First-principles data

r²SCAN+rVV10 run on Rb₂RuI₆ (Fm3̄m, No. 225), (111) slab, film thickness 19.1 Å finished: maximum spin magnetic moment on a single atom = 1.515 μ_B
r²SCAN+rVV10 run on CsCl-type ScCo, (110) slab, film thickness 8.7 Å finished: maximum spin magnetic moment on a single atom = 1.393 μ_B
DFT (PBEsol) run on Ba2MnS3 (Pnma) (remark: not the ground state) finished: maximum spin magnetic moment on a single atom = 4.020 μ_B; vs experiment: ordered moment 3.38 μB (orthorhombic Pnma, single crystal, for Mn, 4 K, single-crystal neutron diffraction)
HSE12s run on LaNiO₆I (P312, No. 149), (112̄0) slab, film thickness 7.8 Å finished: maximum spin magnetic moment on a single atom = 1.107 μ_B
hybrid DFT (HSE06) run on γ-CuMoO₄, substitutional Li on the Cu site (Li_Cu) (site 1 of 3), 1 in every 6 substituted (remark: doubtful) finished: maximum spin magnetic moment on a single atom = 0.760 μ_B
PBEsol+SOC run on Na2TlFeO4 (P2/m) finished: maximum spin magnetic moment on a single atom = 3.882 μ_B, largest single-atom μ_orb (magnitude) = 0.027 μ_B
hybrid DFT (HSE06) run on CrSCl (Pmmn, No. 59), isolated sheet, number of layers: 1 finished: maximum spin magnetic moment on a single atom = 2.839 μ_B
r²SCAN+rVV10 run on Cu₂CrGaO₄ (C2/m, No. 12) finished: maximum spin magnetic moment on a single atom = 2.554 μ_B
HSE12s run on LaCrF₆ (Fm3̄m, No. 225), (001) slab, film thickness 12.6 Å finished: maximum spin magnetic moment on a single atom = 2.601 μ_B
PBEsol+SOC run on NdTeCl (P4/nmm), (001) surface, 8.0 Å film finished: maximum spin magnetic moment on a single atom = 2.992 μ_B, largest single-atom μ_orb (magnitude) = 1.937 μ_B
LDA+U+SOC run on Mg₂Cr₂O₇ (C2/m, No. 12), (110) slab, film thickness 4.9 Å finished: maximum spin magnetic moment on a single atom = 1.010 μ_B, largest single-atom μ_orb (magnitude) = 0.032 μ_B
DFT (PBEsol) run on BaIrGeO₆ (P312, No. 149), (112̄0) slab, film thickness 5.1 Å (remark: not the ground state) finished: maximum spin magnetic moment on a single atom = 0.331 μ_B
HISS run on La₂YIrO₇ (Ama2, No. 40) finished: maximum spin magnetic moment on a single atom = 1.137 μ_B
HISS run on Mg₄NiO₅ (C2/m, No. 12) finished: maximum spin magnetic moment on a single atom = 1.758 μ_B
r²SCAN+rVV10 run on BaSr₂CrF₈ (P1̄, No. 2) finished: maximum spin magnetic moment on a single atom = 3.266 μ_B
HISS run on corundum-type V₂O₃ finished: maximum spin magnetic moment on a single atom = 1.683 μ_B; vs experiment: ordered moment 1.2 μB (for V)